DFT results

crystal, symmetry, case, method, remark, result, measured
TaNb2WRu2, P4mm, ε_biax = +0.75% in the (110) plane, SevenNet-l3i5 (machine-learned potential), -, volume 17 Å3/atom, -
Ga6AlAs6Sb, Cm, ε_biax = -0.8% in the (001) plane, PET-OMat-S (machine-learned potential), -, volume 24 Å3/atom, -
CdHgS2, P4/mmm, -, PBE, -, elastic tensor component C13 55.58 GPa; elastic tensor component C33 96.85 GPa; elastic tensor component C44 27.03 GPa, -
Y2O3, Pbcn, -, PBE, -, volume 14 Å3/atom, Y2O3 (Ia-3): volume = 14.89 Å³/atom (diffraction)
CaIn2Si2, P4mm, +3% biaxial strain in the (001) plane, MACE-MPA-0 (machine-learned potential), -, E_strained − E_unstrained 4.858 meV per atom; mean in-plane stress σ∥ (positive = tensile) 0.871 GPa, -
PbSi4CGe4, Imm2, ε_biax = +1% in the (001) plane, RPBE, -, computed band-gap energy 0.0 eV, -
TaTi3Si4, Pmmm, ε_biax = -0.5% in the (100) plane, PBE, -, a 3.611 Å; b-axis lattice constant 4.381 Å; length of lattice vector c 7.530 Å; density 6.090 g/cm³; ⟨dNN⟩ 2.601 Å; distance from titanium to the closest atom in its first coordination shell 2.583 Å, -
TiTaSi4, F222, ε_biax = +1% in the (010) plane, r2SCAN, -, computed band-gap energy 0.0 eV, -
In2Al2PSbAs2, C2, -, PBE, -, ⟨d⟩ from the Al site to its 4 NNs 2.516 Å, -
InGaS2, -, "sheet, on the lattice of InGaSe2", r²SCAN+rVV10, -, electron effective mass 0.22 m_0, -
PtTe, R-3m, ε_biax = -2% in the (0001) plane, PBEsol, -, DOS near EF (about ±0.2 eV) 0.483 states/eV per atom; ⟨vF⟩ 8.098 10⁵ m/s, -
Li2FeTe2, P-4m2, "ε_biax = +1% in the (001) plane, all other strains zero", LDA, not the ground state, magnetic moment per atom 0.8 μ_B/atom, -